DFT results

LaZnPO (space group P4/nmm) | WC+SOC | computed Eg: 0.52 eV; vs observed: band gap = 1.5 eV (approximate)
PdWS3Se (space group P3m1), pressurized to 1.5 GPa | rev-vdW-DF2 | volume per atom: 18.4 A^3/atom
GeF2 (space group P212121), under uniaxial strain of +4.5% in the [001] direction | rev-vdW-DF2 | harmonic average of the effective mass of holes over crystal directions: 2.381 m₀ | strain energy: 1.722 meV atom⁻¹ | uniaxial stress (+ tensile, − compressive): 1.097 GPa
cubic CsPbI3, pressurized to 2 GPa | HSE06@PBE | computed minimum direct band gap: 1.440 eV
MgHg3Ge2Se8 (space group C2) | DFT (PBE) (remark: doubtful) | harmonic average of the effective mass of holes over crystal directions: 0.239 m₀
barium manganese antimonide BaMnSb2 (space group I4/mmm), under uniaxial strain of -1.5% in the [001] direction | optB86b-vdW | computed Eg: 0.00 eV
CaCl2-type VO2 | PET-OMat-S (machine-learned potential) (remark: doubtful: it relaxed to a cell whose proportions differ from the given one's by over 8%) | volume per atom: 10.3 A^3/atom; vs observed: VO2 (P21/c): volume = 9.84 Å³/atom (diffraction)
Ba3Ru2O7 (space group I4/mmm) | MACE-MPA-0 (machine-learned potential) | bulk modulus: 112 GPa
InAlPAs (space group P3m1) | DFT (PBEsol) | harmonic average of the effective mass of holes over crystal directions: 0.177 m₀ | Hill shear modulus: 33.61 GPa | E_VRH: 86.65 GPa | C11: 116.0 GPa | C12: 48.40 GPa
Sn4Ge2Se3Te3 (space group P3m1), +6.75% [0001]/[11-20] shear strain | DFT (PBEsol) | mean nearest-neighbour distance: 2.833 Å | d_min(Te–first shell): 2.817 Å | first-shell Te bond distance (max.): 3.402 Å
LiBSe2 (space group P3m1), -1.5% (0001) biaxial strain | revPBE+D3(BJ) | computed minimum direct band gap: 0.149 eV
sodium cesium niobium selenide NaCsNbSe2 (space group P3m1) | PET-OMat-S (machine-learned potential) | volume per atom: 29.5 A^3/atom
Sb4S3Te3 (space group C2/m), -1.2% uniaxial strain along [001] | PBE+D3(BJ) | first-shell S bond distance (max.): 3.091 Å | mean transverse strain ε_trans: 0.376 %
In3GaP3Sb (space group Pm), +0.5% uniaxial strain along [010] | PET-MAD-S 1.6 (machine-learned potential) | volume per atom: 26.5 A^3/atom
zirconium titanium silicide ZrTi3Si4 (space group Pm), +1.2% (001) biaxial strain | PET-OMAD-S (machine-learned potential) | volume per atom: 15.5 A^3/atom
hafnium zirconium niobium telluride HfZrNbTe6 (space group P3m1) | PBE+D3(BJ) | density of states N(E) averaged over approximately EF ± 0.2 eV: 0.495 states/eV per atom
Sb2GaAs3 (space group P3m1) | DFT (r2SCAN) (remark: doubtful: it includes the strain energy of another functional's geometry) | enthalpy of formation: 0.02 eV/atom
chromium chloride CrCl3, two-dimensional structure, isotropic in-plane strain of +1.5% | MS2 | VBM depth below vacuum: 7.35 eV
Sc3In2Ga3 intermetallic (space group P-6m2), under uniaxial strain of +1% in the [0001] direction | DFT (LDA) | volume per atom: 19.8 A^3/atom
tantalum tungsten nitride Ta5WN3 (space group Cm) | DFT (r2SCAN) | density of states N(E) averaged over approximately EF ± 0.2 eV: 0.424 states/eV per atom
BaSrP4O12 (space group P2/m) | HSE06@PBE | computed Eg: 7.03 eV
iron selenide FeSe (space group Cmme), pressurized to 4 GPa | rev-vdW-DF2 | unit-cell edge length a: 5.008 Å | lattice parameter b: 5.110 Å | lattice parameter c: 5.266 Å | D_calc: 6.645 g/cm³ | mean nearest-neighbour distance: 2.312 Å | d_min(Fe–first shell): 2.312 Å; vs observed: FeSe (Cmme): a = 5.309, b = 5.331, c = 5.487 Å (50 K, neutron powder diffraction, on the paper's own axes); FeSe (P4/nmm) at ambient pressure: density = 6.7 g/cm³ (300 K)
Cd2SSe (space group P3m1) | DFT (r2SCAN) | lowest zone-center optical phonon frequency (negative if imaginary): 37.78 cm⁻¹
Al3SbAs2 (space group P3m1) | DFT (PBE) | average electron effective mass: 0.09 m₀
W3Mo2 intermetallic (space group Fmmm) | DFT (PBEsol) | first-shell Mo bond distance (max.): 2.726 Å
As4Se3S3, two-dimensional structure, uniaxially strained by +4% along a shortest lattice vector, transverse dimensions unchanged | PBE0@PBE (remark: doubtful) | VBM depth below vacuum: 6.35 eV
NaLiTa2Se6 (space group R32) | PBEsol0 (remark: doubtful: a single step from semilocal orbitals may not be sound here) | computed Eg: 0.57 eV
magnesium cadmium zinc oxide Mg2CdZnO4 (space group P3m1), pressurized to 6 GPa | DFT (LDA) (remark: without LO-TO splitting) | highest Γ-point phonon frequency: 678 cm⁻¹
silver copper oxide AgCu7O4 (space group P2/m), -0.75% (010) biaxial strain | DFT (PBEsol) | volume per atom: 13.1 A^3/atom
rhodium sulfide Rh2S3 (space group R-3c), pressurized to 6 GPa | DFT (PBE) (remark: without LO-TO splitting) | highest Γ-point phonon frequency: 439 cm⁻¹
cadmium zinc sulfide CdZnS2 (space group P3m1), +4.5% (11-20) biaxial strain, out-of-plane dimension fixed | MACE-MPA-0+D3(BJ) (machine-learned potential) | strain energy: 38.37 meV atom⁻¹ | mean in-plane stress (negative in compression): 5.503 GPa
MgHgCl4 (space group P-4m2) | PBE+D3(BJ) | volume per atom: 26.6 A^3/atom